* beta-silicon nitride(0001) surface, 7.3 Å slab: PBE+D3(BJ) (remark: doubtful: it includes the strain energy of another functional's geometry) surface energy σ 3.03 J m⁻² [expt.: Si3N4 (phase not stated): mean surface energy 1.8 J/m² (powder, clean, not oxidised)]
* ditantalum silicide(101) surface [I4/mcm], 9.8 Å slab: DFT (PBE) surface energy σ 2.58 J m⁻²
* Hf2 Pt1 S8 Zr1, isolated sheet: DFT (PBEsol) mean nearest-neighbour distance 2.463 Å, thickness t measured between outermost atomic centres 2.935 Å, lattice parameter along the a axis 7.071 Å, length of lattice vector b 12.29 Å, average nearest-neighbor distance around Zr (CN = 6) 2.548 Å, average nearest-neighbor distance around Pt (CN = 6) 2.425 Å
* Al2 N1 P1(11-20) surface [P3m1], 7.0 Å slab: revPBE+D3(BJ) (remark: doubtful: it includes the strain energy of another functional's geometry) surface energy σ 0.90 J m⁻²
* Cl4 Fe3 In1 O4, isolated sheet: DFT-LDA (remark: not the ground state; doubtful) electronic density of states near the Fermi level (within about 0.4 eV) 0.728 states/eV per atom, spin polarization near the Fermi level -33.58 %
* barium manganate(V) [R-3m]: DFT (PBEsol) maximum local spin moment 1.573 Bohr magnetons
* Y4As2S3 [P-6m2], La substituting for Y (10-fold site), 1 in 12: DFT (PBEsol) energy of substitution 0.01 eV
* As1 Cd2 Cl1(11-20) surface [P3m1], 6.8 Å slab: PBE+D3(BJ) valence band maximum below the vacuum level 5.23 eV
* ordered Hf₀.₇₅Zr₀.₂₅N [Pm-3m]: DFT (PBEsol) E_f -1.97 eV/atom
* Sc3Al2N5 [Immm]: PET-OMat-S (machine-learned potential) cell volume per atom 10.4 A^3/atom
* ordered Cd₀.₅Hg₀.₅S [P-4m2], gallium substituting for cadmium, 1 in every 8 substituted: revPBE+D3(BJ) (remark: doubtful: it includes the strain energy of another functional's geometry) energy of substitution 0.08 eV
* Co1 Pt1 Si2 [P2₁]: DFT (PBEsol) lattice parameter along the a axis 4.551 Å, length of lattice vector b 4.640 Å, cell parameter along the c axis 4.712 Å, ρ_calc 10.36 g/cm3, mean nearest-neighbour distance 2.352 Å, conventional-cell β 91.44 deg
* Al1 In2 O6 Sc1 [R3], titanium substituting for scandium, 1 in every 4 substituted: DFT (PBEsol) lattice parameter along the a axis 5.264 Å, cell parameter along the c axis 14.11 Å, ⟨d⟩ from the doped site to its 6 NNs 2.022 Å, ΔV_atom/V_atom -0.050 %
* Pt1 S1 Te3 Ti1 [Pm], bismuth substituting for tellurium (site 2 of 3), 1 in every 12 substituted: PBE+D3(BJ) lattice parameter along the a axis 5.894 Å, length of lattice vector b 3.773 Å, cell parameter along the c axis 6.300 Å, ⟨d⟩ from the doped site to its 3 NNs 2.848 Å, ΔV_atom/V_atom 0.186 %
* W2MoS3Se3 [Cm], sheet, 2 layers: PBE+D3(BJ) (remark: doubtful) electron affinity χ 3.63 eV
* ordered Zr₀.₂₅Ti₀.₇₅Si [Cmc2₁], neutral zirconium vacancy defect, cell size N_atoms = 32: r2SCAN+D3(BJ) electronic density of states near the Fermi level (within about 0.4 eV) 0.449 states/eV per atom
* manganese phosphide [Pnma]: DFT (PBEsol) electronic density of states near the Fermi level (within about 0.4 eV) 0.718 states/eV per atom, spin polarization near the Fermi level -15.95 %, maximum local spin moment 1.244 Bohr magnetons [expt.: ordered moment 1.3 μB (for Mn)]
* As4 Ba3 Zn2(010) surface [C2/m], 4.5 Å slab: DFT (PBE) computed direct gap Eg,dir 0.451 eV
* Ge2 N1 O1 P1(010) surface [Cc], 12.4 Å slab: AM05 (remark: doubtful: it includes the strain energy of another functional's geometry) surface energy σ 0.88 J m⁻²
* ordered Hf₀.₁₂₅Zr₀.₈₇₅Si [C2]: PET-OMat-S (machine-learned potential) cell volume per atom 17.6 A^3/atom
* Li1 P1 Se2 [Cc], iodine substituting for selenium (2-fold site), (100) biaxial strain ε∥ = +2.4% (ordered-cell indexing), 1 of 16 sublattice sites: DFT (PBE) computed width of the largest electronic gap close to EF 0.346 eV, computed HOMO-LUMO energy gap ΔEHL 0.000 eV
* Al2 In1 P3, (010)-oriented slab, parent-cubic {110} orientation, thickness of about 12 Å, with replacement of the outermost phosphorus by arsenic: PBE+D3(BJ) valence band maximum below the vacuum level 5.30 eV
* ordered Mg₀.₅Zn₀.₅Sn₀.₂₅Ge₀.₇₅O₃ [R3]: DFT (PBEsol) electron band mass 0.25 m_e
* Hg2 Mg1 S3 [P3m1]: LAK (remark: doubtful: it includes the strain energy of another functional's geometry) E_f -0.59 eV/atom